Crystal & Symmetry & System & Theory & Remark & Result & expt. \\
\hline
Fe3Pd & Pm-3n & - & r2SCAN meta-GGA & - & cell volume per atom 13 Å^3/atom & Fe3Pd (Pm-3m): volume 13.91 Å³/atom (diffraction) \\
strontium niobium tungsten telluride SrNbWTe$_{5}$ & P$\bar{1}$ & - & r2SCAN meta-GGA & - & net magnetic moment μ 0.0 μB/atom & - \\
Mn$_{4}$C$_{3}$N & P$\bar{6}$m2 & - & r2SCAN meta-GGA & - & cell volume per atom 8 Å^3/atom & - \\
vanadium boride VB$_{4}$ & Pnnm & (0 1 0) surface & r2SCAN meta-GGA & - & vacuum work function 5.4 eV & - \\
MoMnSb2 & P-3m1 & - & r²SCAN+rVV10 & the magnetic order is undecided & largest atom-resolved magnetic moment 3.97 μ_B; net magnetization 0.00 T; spin polarization ratio at the Fermi energy (absolute value) 0.00 %; energy advantage of parallel spin alignment over the best alternative arrangement -3 meV per magnetic atom & - \\
NaPdZn & Pmmm & - & r2SCAN meta-GGA & - & formation energy from the elements -0.4 eV atom⁻¹ & - \\
AgInO(AsO$_{4}$) & P2$_{1}$/c & - & r²SCAN+rVV10 & - & formation energy from the elements -1.2 eV atom⁻¹ & - \\
LiCa$_{2}$CuSeS$_{2}$ & R3m & - & AFQMC on cohesion (with the RPA's size correction) & - & AFQMC atomization energy per atom 4.24 eV atom⁻¹; proportion of the cohesion energy arising from correlation effects 32 % & - \\
CoPdZrO6 & Pca21 & - & r²SCAN+U & - & cell volume per atom 10 Å^3/atom & - \\
calcium magnesium iridium oxide Ca$_{4}$MgIr$_{3}$O$_{14}$ & R$\bar{3}$m & - & r2SCAN meta-GGA & - & cell volume per atom 12 Å^3/atom & - \\
BaTa3Zn5 & P-3m1 & - & r2SCAN meta-GGA & the magnetic order is undecided & largest atom-resolved magnetic moment 0.15 μ_B; net magnetization 0.03 T; spin polarization ratio at the Fermi energy (absolute value) 2 % & - \\
cobalt nickel palladium hydride Co$_{3}$Ni$_{6}$Pd$_{2}$H$_{5}$ & P$\bar{3}$m1 & (10$\bar{1}$2) surface & r2SCAN meta-GGA & - & surface energy γ 1.6 J/m^2 & - \\